First-principles data

According to PBE, rutile TiO2 (space group P4_2/mnm, No. 136) has a volume per atom of 10.7 Å^3/atom. In the lab, TiO2 (P42/mnm) shows a volume of 10.40 Å³/atom (diffraction). At the MACE-MPA-0 (machine-learned potential) level, GeSi5 (space group C2/m, No. 12) (uniaxially strained by -1.5% along [010]) shows a volume per atom of 20.8 Å^3/atom. According to MACE-MPA-0+D3(BJ) (machine-learned potential), ordered Hg0.5Zn0.5S (space group P6_3mc, No. 186) has a volume per atom of 22.6 Å^3/atom. At the PBEsol level, EuSrVO4 (space group I4mm, No. 107) shows a volume per atom of 12.7 Å^3/atom. At the PBEsol level, SnO2 (space group C2) shows a volume per atom of 26.8 Å^3/atom. Experimentally, SnO2 (P42/mnm) has a volume of 11.91 Å³/atom (diffraction). At the PBE+U level, CuNi2P2O8 (space group P2_1/c, No. 14) shows a volume per atom of 11.3 Å^3/atom. According to rev-vdW-DF2, WVSe3Te (space group P3m1, No. 156) has a volume per atom of 21.4 Å^3/atom. According to MACE-MPA-0 (machine-learned potential), LiCrS2 (space group C2/m, No. 12) (uniaxially strained by +0.5% along [001]) has a volume per atom of 16.1 Å^3/atom. In the lab, unstrained LiCrS2 (P-3m1) shows a volume of 15.57 Å³/atom (diffraction). At the PBE+U level, Rb2VF5 (space group Cmcm, No. 63) shows a volume per atom of 19.4 Å^3/atom. At the SevenNet-0 (machine-learned potential) level, CaAuAs (space group P6_3/mmc, No. 194) shows a volume per atom of 23.1 Å^3/atom. At the MACE-MPA-0 (machine-learned potential) level, ordered Cs0.5K0.5Cl (space group R-3m, No. 166) (at p = 4 GPa) shows a volume per atom of 31.8 Å^3/atom. According to r2SCAN, GeH4 (space group Cmcm, No. 63) has a volume per atom of 8.8 Å^3/atom. At the PBE level, RbCdClI2 (space group P4/mmm, No. 123) (at p = 4 GPa) shows a volume per atom of 33.7 Å^3/atom. According to PBE, AgLi7O4 (space group R-3m, No. 166) has a volume per atom of 12.9 Å^3/atom. According to MACE-MPA-0 (machine-learned potential), HfNbTi2O8 (space group Pmmm, No. 47) (-1% equibiaxial strain in (100)) has a volume per atom of 11.5 Å^3/atom. At the PET-MAD-S 1.6 (machine-learned potential) level, ordered Hf0.5Ti0.5Ge (space group Cmmm, No. 65) shows a volume per atom of 17.1 Å^3/atom. At the PBEsol level, AuAg3 (space group Pmmn) (-2.4% uniaxial strain along [010]) shows a volume per atom of 16.6 Å^3/atom. At the PBE level, ordered Si0.5Ge0.5 (space group P6_3/mmc, No. 194) shows a volume per atom of 18.4 Å^3/atom. According to PET-OMat-S (machine-learned potential), CoNiAl2 (space group P2_1, No. 4) has a volume per atom of 12.2 Å^3/atom. At the CHGNet 0.3.0 (machine-learned potential) level, InGa2ScN4 (space group P3m1, No. 156) (uniaxially strained by -1% along [0001]) shows a volume per atom of 13.4 Å^3/atom. At the PBE level, Ba2HfO4 (space group I4/mmm, No. 139) (uniaxially strained by -1% along [001]) shows a volume per atom of 17.0 Å^3/atom. At the PBEsol level, KBiNb2O6 (space group I-42m, No. 121) shows a volume per atom of 12.8 Å^3/atom. At the PBE level, Cs2MnS2 (space group Ibam, No. 72) shows a volume per atom of 34.0 Å^3/atom. In experiments on Cs2MnS2 (Ibam), the volume is 33.54 Å³/atom (diffraction). At the PBEsol level, alpha-B6O shows a volume per atom of 7.3 Å^3/atom. As measured, it has a volume of 7.34 Å³/atom (diffraction). According to PET-OMat-S (machine-learned potential), Ti4MoCAs4 (space group P3m1, No. 156) has a volume per atom of 15.5 Å^3/atom. According to r2SCAN, Ge7SeTe6 (space group R3) has a volume per atom of 27.4 Å^3/atom. According to SevenNet-0 (machine-learned potential), vacancy-ordered double perovskite Rb2SnCl6 (space group Fm-3m, No. 225) has a volume per atom of 31.9 Å^3/atom. In the lab, it shows a volume of 28.94 Å³/atom (diffraction). At the PBEsol level, TiMo2SiC4 (space group P3m1, No. 156) (P3m1 ordering, 30% unlike pairs) shows a volume per atom of 12.1 Å^3/atom. According to GFN1-xTB (tight binding), SiC (space group P-6m2, No. 187) (initial symmetry P-6m2) has a volume per atom of 16.0 Å^3/atom. Experiment gives SiC (R3m) a volume of 10.33 Å³/atom (diffraction). According to r2SCAN, InGaAsSb (space group R3m) has a volume per atom of 28.7 Å^3/atom. At the PBEsol level, Na2TaNbO6 (space group Pm, No. 6) shows a volume per atom of 12.3 Å^3/atom. According to PBEsol, Li2Br3 (space group R-3c) (at 2 GPa) has a volume per atom of 20.9 Å^3/atom.